Simulation summary

At the PBEsol, Reuss's bound at 300 K level, half-Heusler TiPtGe (space group F-43m) shows a BR (300 K, PBEsol) of 162.5 GPa.

At the PBEsol, Reuss's bound at 300 K level, NaRh2GaP (space group No. 107) shows a BR (300 K, PBEsol) of 100 GPa.

According to PBEsol, Reuss's bound at 300 K, ScPtGe (space group No. 62) has a BR (300 K, PBEsol) of 128 GPa.

At the PBEsol, Reuss's bound at 300 K level, Na2H(BH4) (space group Pmc21) shows a BR (300 K, PBEsol) of 14 GPa.

According to PBEsol, Reuss's bound at 300 K, VReTcP (space group No. 82) has a BR (300 K, PBEsol) of 285.4 GPa.

According to PBEsol, Reuss's bound at 300 K, Mg13TlPb5 (space group No. 156) has a BR (300 K, PBEsol) of 34 GPa.

At the PBEsol, Reuss's bound at 300 K level, C40 VSi2 (space group P6422) shows a BR (300 K, PBEsol) of 179.8 GPa. As measured, it has a bulk modulus of 167.2 GPa (single crystal, Hill average of measured single-crystal elastic constants).

At the PBEsol, Reuss's bound at 300 K level, NaLuO2 (space group No. 166) shows a BR (300 K, PBEsol) of 84.4 GPa.

According to PBEsol, Reuss's bound at 300 K, Li4B3N3Se2 (space group No. 155) has a BR (300 K, PBEsol) of 16 GPa.

According to PBEsol, Reuss's bound at 300 K, Ba2CoNbO6 (space group Fm-3m) has a BR (300 K, PBEsol) of 169 GPa.

According to PBEsol, Reuss's bound at 300 K, Mg2Ge3O6(OH)4 (space group No. 1) has a BR (300 K, PBEsol) of 138 GPa.

At the PBEsol, Reuss's bound at 300 K level, Mg(ClO4)2 (space group No. 14) shows a BR (300 K, PBEsol) of 23.1 GPa.

According to PBEsol, Reuss's bound at 300 K, La2CdAl3 (space group R-3m) has a BR (300 K, PBEsol) of 65.1 GPa.

At the PBEsol, Reuss's bound at 300 K level, Rh4Pt2Al7 (space group No. 166) shows a BR (300 K, PBEsol) of 182.4 GPa.

According to PBEsol, Reuss's bound at 300 K, NaBeAs (space group P4/nmm) has a BR (300 K, PBEsol) of 40.3 GPa.